* hexagonal NaZnCO$_{3}$F [P-6m2]: DFT (r2SCAN) calculated VBM–CBM gap 2.80 eV
* GaAlPAs [R3m], -0.5% biaxial strain in the (11-20) plane: HSE06@PBE calculated VBM–CBM gap 1.89 eV
* cubic perovskite CsCaBr3 [Pm-3m], at 3 GPa: TPSS calculated VBM–CBM gap 4.89 eV
* rhombohedral rubidium lithium lutetium chloride (Rb$_{2}$LiLuCl$_{6}$) [R-3m]: hybrid DFT (HSE06) calculated VBM–CBM gap 6.65 eV
* willemite-II Si$_{3}$N$_{4}$, under biaxial strain of +1.2% in the (111) plane: GFN1-xTB (tight binding) calculated VBM–CBM gap 4.47 eV [measured: unstrained Si3N4 (amorphous): band gap 5.0 eV (stoichiometric)]
* MoW3Si8 [C2/m]: DFT-PBEsol calculated VBM–CBM gap 0.00 eV
* cubic yttrium scandium nickel antimonide (YSc$_{3}$Ni$_{4}$Sb$_{4}$) [P-43m], pressurized to 12 GPa: HSEsol calculated VBM–CBM gap 0.44 eV
* Ga2AlN3 [P63mc]: hybrid DFT (HSE06) calculated VBM–CBM gap 3.59 eV [measured: Ga2AlN3 (alloy, P63mc): band gap 4.09 eV (film, photoluminescence peak)]
* trigonal Se [P3121]: hybrid DFT (HSE06) calculated VBM–CBM gap 1.62 eV [measured: band gap 1.74 eV (hexagonal, 300 K, direct)]
* monoclinic PtMoSe$_{2}$Te$_{2}$ [Pm]: r2SCAN+rVV10 calculated VBM–CBM gap 0.00 eV
* cubic CsPbBr$_{3}$, [111] axis strained uniaxially by -0.8%: DFT-PBEsol calculated VBM–CBM gap 1.39 eV
* SiGe2C [P-4m2], +0.5% uniaxial strain along [100]: DFT-PBEsol calculated VBM–CBM gap 0.00 eV
* tetragonal In$_{4}$AsPN$_{2}$ [P-42m]: DFT (r2SCAN) calculated VBM–CBM gap 0.00 eV
* monoclinic In$_{3}$Al$_{4}$P$_{5}$As$_{2}$ [Cm]: HSE06@PBE calculated VBM–CBM gap 1.85 eV
* tetragonal SiGeO$_{4}$ [I4$_{1}$md], [001] axis strained uniaxially by +2%: revPBE calculated VBM–CBM gap 2.67 eV
* Na2AgScF6 [Fm-3m]: r2SCANh calculated VBM–CBM gap 3.25 eV